Computed values

CGe$_4$Si [I$\bar{4}$m2], neutral Si antisite on the Ge site (Si$_{Ge}$) (next to 2 Ge and 2 Si), periodic cell with 30 atoms by PBEsol -> density of states within about 0.4 eV of the Fermi energy 0.118 states/eV per atom
In4PAs3 [R-3m], neutral P vacancy, 32-atom cell, from the pure elements by PBEsol -> E$_{form}$ 0.41 eV
bismuth tetroxide (BiO$_2$) [C2/c], (001)-oriented surface, 11.9 Å thin film by PBEsol -> calculated band gap E$_g$ 0.00 eV; vs experimental value: bulk BiO2 (C2/c): optical gap = 2.0 eV (at an unstated temperature)
Au$_3$InSc$_2$ [P$\bar{3}$m1], neutral Au antisite on the In site (Au$_{In}$), 36-atom supercell, referenced to the pure elements by PBEsol -> E$_{form}$ 0.20 eV
ZnInAsSe [R3m], (11-20) surface, 8.3 Å film by HSE06 -> EA 3.76 eV
two-layer pseudowollastonite (CaSiO3) [C2/c], Y substituting for Ca (site 2 of 2), 1 in 6 by r2SCAN -> cell parameter a 11.82 Å, cell length b 6.844 Å, lattice parameter c 10.52 Å, mean dopant-site bond length (CN = 8) 2.429 Å, per-atom volume change ΔV/V$_0$ 0.252 %
Ta4NiAl [P4/mcc], neutral Ta vacancy, 24-atom cell by PBEsol+DMFT -> largest lasting magnetic moment of any d shell in the paramagnetic regime 0.050 μB, largest instantaneous d-shell moment m$_{inst}$ 1.086 μB
Ga2Al2AsSb3 [Cm], (010) surface, 6.4 Å film by PBEsol -> EA 4.70 eV